Formula; Space group; Case; measured; Functional; Remark; Result
Hf2NbSe2Te4; P3m1; ε_[11-20] = +1.5%, uniaxial; -; HSE12s; -; DOS near E_F (about ±0.2 eV) 0.322 states/eV per atom
NiAs-type MgO; -; -; "MgO (Fm-3m): thermal conductivity 42 W/(m K) (ceramic, 293 K, commercial material), thermal conductivity 52 W/(m K) (300 K, handbook value); MgO (cubic, Fm-3m): thermal conductivity 36 W/(m K)"; PET-MAD-S 1.6 (machine-learned potential); -; "directionally averaged lattice thermal conductivity κ_L at room temperature 34.02 W/m-K; κ_L perpendicular to c at room temperature 29.26 W/m-K; c-axis lattice thermal conductivity at room temperature 43.56 W/m-K; isotopically pure lattice thermal conductivity κ_pure at room temperature, averaged over x, y and z 36.86 W/m-K"
Hg3PbS3Te; Pmn21; -; -; HSEsol; -; computed electronic band gap 1.27 eV
LaPdCuZn; R3m; -; -; r2SCAN+D3(BJ)-ATM+SOC; -; cell volume per atom 19.8 A^3/atom
Rh3Pd3Zn3InGa2; Cmm2; external pressure of 8 GPa; -; HSEsol; -; computed electronic band gap 0.00 eV
LaIr2B2N; I4/mmm; -; -; HSE06; doubtful: it includes the strain energy of another functional's geometry; formation enthalpy -1.06 eV/atom
BaMnSn; P4/nmm; -; -; HSE06; -; magnetization M 0.00 Bohr magnetons per atom
TiNbSe4; P2/m; +2% equibiaxial strain in (001); -; r2SCAN+D3(BJ); -; min. optical phonon freq. at Γ (imag. as negative) 96.71 1/cm
AgCuCdSiSe4; I-4; +1.2% uniaxial strain along [110]; -; HSE06; -; min. optical phonon freq. at Γ (imag. as negative) 39.70 1/cm
PtPdAgSb; F-43m; -; -; SevenNet-0 (machine-learned potential); without LO-TO splitting; maximum zone-center phonon frequency (no LO-TO splitting) 118 1/cm
La3Ge; I4/mmm; -; -; HSE06; -; computed electronic band gap 0.00 eV
TaRuCo; P63/mmc; at 6 GPa; -; PET-OMat-S (machine-learned potential); without LO-TO splitting; maximum zone-center phonon frequency (no LO-TO splitting) 258 1/cm
Rh3CuAl4; P4/mmm; -; -; MACE-MPA-0 (machine-learned potential); without LO-TO splitting; maximum zone-center phonon frequency (no LO-TO splitting) 349 1/cm
Ga3PSb2; P3m1; -; -; PET-OMat-S+D3(BJ) (machine-learned potential); -; formation enthalpy -0.12 eV/atom
Sc2Rh6B; Fm-3m; -; -; vdW-DF3-opt1; -; DOS near E_F (about ±0.2 eV) 0.625 states/eV per atom
HfTiIr2; Imma; -; -; vdW-DF; -; formation enthalpy -0.94 eV/atom
Zr3Sc3Ru2Pd4; I4/mmm; -; -; TM; -; DOS near E_F (about ±0.4 eV) 0.682 states/eV per atom
CsKH2S2; Pm; -; -; r2SCAN; -; low-frequency dielectric constant 8.4
Sr2AuN; R-3m; in the Ca2AuN lattice; -; HSE06; -; computed lowest direct band-gap energy E_dir 0.861 eV
TaMo2Si2C5; P3m1; -; -; PBEsol; -; bulk modulus 223 GPa
Cs2PdF6; P-3m1; -; Cs2PdF6 (Fm-3m): volume 20.25 Å³/atom (diffraction); LDA; -; cell volume per atom 15.9 A^3/atom
Hf4GaSnN2; P-6m2; -; -; MACE-MPA-0 (machine-learned potential); -; formation enthalpy -1.09 eV/atom
AgCuIn; I4mm; -1.5% biaxial strain in the (100) plane; -; PBEsol; -; cell volume per atom 16.4 A^3/atom
YPdAlSi2; I-4m2; -; -; PBEsol; -; "elastic constant C33 202.6 GPa; elastic constant C44 46.68 GPa; direction-averaged ω_p 3.396 eV; Drude plasma frequency for light polarized in the basal plane 3.151 eV; free-carrier plasma energy in the c direction 3.839 eV; mean ρ_0 × λ over crystal directions 21.61 10⁻¹⁶ Ω m²"